First-principles data

[r²SCAN] B19 TiPt (Pmma), (100) surface, 11.4 Å film: density of states within about 0.2 eV of the Fermi energy = 0.851 states/eV per atom
[LDA] GeTe, sheet: ionization potential (IP) = 4.29 eV
[MACE-MPA-0 (machine-learned potential)] KAgCu6O4 (R-3m, No. 166) (remark: doubtful: it relaxed to a cell whose proportions differ from the given one's by over 8%): elastic stiffness coefficient c11 = 70.91 GPa, elastic stiffness coefficient c12 = 60.35 GPa, elastic stiffness coefficient c13 = 46.40 GPa, elastic stiffness coefficient c33 = 64.87 GPa, elastic stiffness coefficient c44 = 0.23 GPa, maximum zone-centre vibrational frequency of the computational cell = 644.6 cm-1
[vdW-DF-cx] TaMo3S5Se3 (Pm, No. 6) (remark: doubtful: it includes the strain energy of another functional's geometry): heat of formation = -0.95 eV/atom
[LDA] MoSi2C3 (Imm2, No. 44), (0 1 0) surface, d_slab = 9.7 Å: calculated energy band gap = 0.00 eV
[AM05] cubic BP, (1 1 0) surface, d_slab = 20.8 Å (remark: doubtful: it includes the strain energy of another functional's geometry): surface energy σ = 2.20 J/m^2
[MACE-MPA-0 (machine-learned potential)] Mg3Zn3S2Se3Te (Pm, No. 6): aggregate shear-wave velocity VS = 2.235 km/s, Debye temperature from elastic constants = 254.4 K
[PBEsol] Na2Ag3Cl5 (C2/m, No. 12), (0 1 0) surface, d_slab = 3.9 Å: calculated energy band gap = 2.68 eV
[r²SCAN] GaAl2Sb3 (P3m1, No. 156), neutral vacant Al site (site 2 of 2), cell size N_atoms = 24: average outward displacement of the defect's nearest neighbors = -0.191 Å, largest displacement of a host atom = 0.233 Å
[r²SCAN+D3(BJ)] Sb2Se2Te (R3m, No. 160), As-for-Te substitution, 1-in-7 replacement: substitution energy = 0.70 eV
[PBEsol] MgTe3 (P-421m, No. 113): a-axis lattice constant = 7.772 Å, c lattice constant = 4.337 Å, ρ = 5.160 g/cm3, mean nearest-neighbor separation = 2.857 Å, minimum interatomic distance = 2.856 Å
[PBEsol] ordered Zr0.5Ti0.5O2 (Pmn21, No. 31): V/N = 18.8 A^3/atom
[PBEsol] CoSi2, (110) film, t ≈ 9 Å, outermost Si atoms replaced with Mo: density of states within about 0.2 eV of the Fermi energy = 0.944 states/eV per atom, spin polarization near the Fermi level = -9.41 %, highest spin moment of any atom = 0.194 Bohr magnetons
[PBEsol] InSn (I-4m2, No. 119): V/N = 26.5 A^3/atom
[PBEsol] ordered Sn0.125Ge0.875 (P3m1, No. 156), neutral vacant Sn site, cell size N_atoms = 32: average outward displacement of the defect's nearest neighbors = -0.543 Å, largest displacement of a host atom = 0.637 Å
[HSE06@PBE] ordered Mg0.5Zn0.5Te (P3m1, No. 156), (11-20) surface, d_slab = 4.4 Å: EA = 2.72 eV
[PBE] SnSiO4 (C2): conduction-band effective mass = 0.67 m_e
[HSEsol] NaCuO2 (C2/m), (010) surface, 8.3 Å film: calculated energy band gap = 1.44 eV
[EAM (force field)] FeCoPtNi (R3m, No. 160): V/N = 12.0 A^3/atom
[PBEsol] BaSrNb2O6 (Fm-3m, No. 225): density of states within about 0.4 eV of the Fermi energy = 0.239 states/eV per atom, ΔE_mix vs. Pm-3m SrNbO3 and Pm-3m BaNbO3 = 3.860 meV atom⁻¹
[r²SCAN] ordered Zr0.5Ti0.5H2 (C2/m, No. 12) (remark: doubtful: the average over energy may be far from the value at the Fermi level itself, and can even change the other way): density of states within about 0.4 eV of the Fermi energy = 0.324 states/eV per atom
[PBE] PtSeTe (P3m1, No. 156), (11-20) surface, d_slab = 7.9 Å: workfunction = 4.98 eV
[PBE] Cd3Zn3TeS2Se3 (P31m), (10-10) surface, 6.3 Å film: ionization potential (IP) = 5.78 eV
[PBE] Zr2GeSiO8 (Cmm2, No. 35), neutral vacant O site (site 4 of 4), pure-element reservoirs, 24-atom supercell: energy of formation = 4.31 eV
[r²SCAN+D3(BJ)] LaGaO3 (Imma, No. 74), Ti-for-La substitution, 1-in-6 replacement (remark: doubtful: it includes the strain energy of another functional's geometry): substitution energy = 3.73 eV
[r²SCAN] InGa2Al3As3P3 (P1, No. 1) (remark: doubtful: it includes the strain energy of another functional's geometry): heat of formation = -0.55 eV/atom
[rev-vdW-DF2] orthorhombic GeSe, sheet, layer count 1: calculated energy band gap = 1.14 eV [measured: GeSe (Pnma): band gap 1.26 eV (nanostructure, 4 layers, diffuse reflectance)]
[r²SCAN] Zr2TaC (P63/mmc, No. 194), neutral vacant C site, pure-element reservoirs, 32-atom supercell: energy of formation = 2.23 eV
[PBEsol] ordered PbS0.5Te0.5 (R-3m, No. 166), P-for-Te substitution, 1-in-7 replacement: calculated max. energy gap near EF = 0.371 eV, calculated energy gap between occupied and unoccupied states = 0.000 eV
[PBE+D3(BJ)] NbSSe (P63mc), sheet, 4 layers (remark: doubtful): workfunction = 5.86 eV
[r²SCAN] H2CoO2 (P-3m1, No. 164): density of states within about 0.2 eV of the Fermi energy = 0.995 states/eV per atom, spin polarization near the Fermi level = -100 %, highest spin moment of any atom = 2.659 Bohr magnetons
[HSE06@PBE] wurtzite AlN (P63mc), (10-10) surface, 10.8 Å film: calculated Eg (direct) = 3.948 eV [measured: bulk AlN (hexagonal, P63mc): band gap 5.9 eV (293 K)]